Calculated properties

Formula	Symmetry	Case	Theory	Remark	Result	experimental value
NbCo2Zn	Fm-3m	-	PBEsol	-	formation energy -0.20 eV per atom	-
Ga4Bi2AsSb	P3m1	-	r2SCAN	-	volume 28.8 A^3/atom	-
Nb6GePt	Pm-3	-	LDA	doubtful: the average over energy may be far from the value at the Fermi level itself, and can even change the other way	DOS within ~0.2 eV of EF 1.533 states/eV per atom	-
Cd2Mg2SSe3	P3m1	-	PBEsol	without LO-TO splitting	top zone-centre optical mode 351 1/cm	-
Mo2RuAl	Immm	-	MACE-MPA-0 (machine-learned potential)	-	polycrystalline shear modulus in the Voigt-Reuss-Hill approximation 100.8 GPa; E_Hill 268.5 GPa; polycrystalline Poisson's ratio ν (Hill average) 0.332; longitudinal wave velocity of the polycrystalline aggregate 6.685 km s⁻¹; transverse acoustic velocity vT in polycrystalline form 3.354 km s⁻¹; θD from elastic constants 455.9 K	-
Cu3ZnGa2	P4/mmm	at the lattice parameters of Ir3ZnGa2	SCAN	-	DOS within ~0.2 eV of EF 0.230 states/eV per atom	-
Ca2CdC3N6	C2/m	-	r2SCAN	-	crystal density 3.069 g/cm3; average nearest-neighbor distance 1.531 Å; unit-cell parameter a 6.299 Å; cell length b 10.89 Å; c lattice constant 5.358 Å; cell angle beta (conventional cell) 113.0 deg	-
NbVF6	I4/mmm	+1.5% (001) biaxial strain	HSE06	-	volume 17.0 A^3/atom	-
Ta2TiAl9	Fmmm	-	r2SCAN	-	volume 15.6 A^3/atom	-
V4MoAl	P4/mmm	external pressure of 2 GPa	r2SCAN	-	volume 13.8 A^3/atom	-
RhPtZnIn	Pmmm	-	HSE06	-	bulk modulus B 176 GPa	-
H2InI5	P1	-	r2SCAN+D3(BJ)	-	volume 36.3 A^3/atom	-
Mg4ZnS4Se	R3m	-	r2SCAN+rVV10	-	mh* (harmonic average over directions) 0.472 m₀	-
Ag4SnSb	P4/mmm	-	AM05	-	frequency of the lowest Γ-point optical mode (negative values denote imaginary frequencies) 50.13 1/cm	-
In5Ga2P3Bi4	R3m	-	PBEsol	-	DOS within ~0.4 eV of EF 0.212 states/eV per atom; polycrystalline shear modulus in the Voigt-Reuss-Hill approximation 14.90 GPa; E_Hill 40.20 GPa; elastic stiffness coefficient c11 61.92 GPa; elastic stiffness coefficient c12 34.37 GPa; elastic stiffness coefficient c13 31.45 GPa	-
GeO2	Ibam	external pressure of 6 GPa	HSE06+D3	-	volume 11.9 A^3/atom	GeO2 (P42/mnm) at ambient pressure: volume 9.21 Å³/atom (diffraction)